Simulation summary

compound	space group	system	functional	remark	result	measured
NbW3S8	P-6m2	+2% uniaxial strain along [0001]	RPBE	-	density of states within about 0.4 eV of the Fermi energy 0.189 states/eV per atom	-
Ti3SiSe8	C2/m	-2.4% biaxial strain in the (100) plane, other dimensions held	GFN1-xTB (tight binding)	-	density of states within about 0.4 eV of the Fermi energy 1.115 states/eV per atom; ΔE vs. the undeformed cell 13.10 meV atom⁻¹; average in-plane stress (σ<sub>xx</sub> + σ<sub>yy</sub>)/2 (tensile > 0) -5.026 GPa	-
orthorhombic Al<sub>9</sub>Ta<sub>2</sub>Ti	Fmmm	+1% biaxial strain parallel to (001)	PBEsol	-	density of states within about 0.4 eV of the Fermi energy 0.268 states/eV per atom; ΔE vs. the undeformed cell 3.163 meV atom⁻¹; average in-plane stress (σ<sub>xx</sub> + σ<sub>yy</sub>)/2 (tensile > 0) 3.198 GPa	-
tetragonal GeMoSi<sub>3</sub>W	P4mm	+3.6% biaxial strain parallel to (001)	PBE	-	density of states within about 0.4 eV of the Fermi energy 0.150 states/eV per atom; ΔE vs. the undeformed cell 47.10 meV atom⁻¹; average in-plane stress (σ<sub>xx</sub> + σ<sub>yy</sub>)/2 (tensile > 0) 14.06 GPa	-
modified-fluorite ruthenium dioxide	-	-	revPBE	-	density of states within about 0.4 eV of the Fermi energy 0.475 states/eV per atom; Hill shear modulus 146.2 GPa; VRH Young's modulus 371.6 GPa; stiffness matrix element C11 447.4 GPa; stiffness matrix element C12 180.6 GPa; stiffness matrix element C44 155.5 GPa	C44 144 GPa (Brillouin scattering)
trigonal HfO<sub>2</sub>Zr	P321	-	PBEsol	-	density of states within about 0.4 eV of the Fermi energy 0.075 states/eV per atom	-
monoclinic Pt<sub>3</sub>RuSi<sub>4</sub>Zr<sub>4</sub>	Pm	+2% axial strain in the [010] direction	revPBE	-	density of states within about 0.4 eV of the Fermi energy 0.527 states/eV per atom	-
hexagonal HfN<sub>6</sub>Nb<sub>5</sub>	P-6m2	uniaxially strained by +2.4% along [11-20], zero transverse strain	optB86b-vdW	-	density of states within about 0.4 eV of the Fermi energy 0.258 states/eV per atom	-
monoclinic Fe<sub>2</sub>Mn	C2/m	+2.4% axial strain in the [001] direction	LDA	-	density of states within about 0.4 eV of the Fermi energy 1.103 states/eV per atom; largest on-site spin moment 1.919 μB	-
trigonal Fe<sub>3</sub>Ir<sub>4</sub>Ni<sub>2</sub>Si<sub>3</sub>	P-3m1	-	PBE	doubtful: the average over energy may be far from the value at the Fermi level itself, and can even change the other way	density of states within about 0.4 eV of the Fermi energy 0.792 states/eV per atom	-
ZnMnTe2	Pmmm	-	PBEsol	-	density of states within about 0.4 eV of the Fermi energy 0.307 states/eV per atom; largest on-site spin moment 3.811 μB	-
orthorhombic MoN<sub>4</sub>Ti<sub>4</sub>V<sub>3</sub>	Pmm2	+3% biaxial strain in (010), no Poisson relaxation	LDA	-	density of states within about 0.4 eV of the Fermi energy 0.753 states/eV per atom	-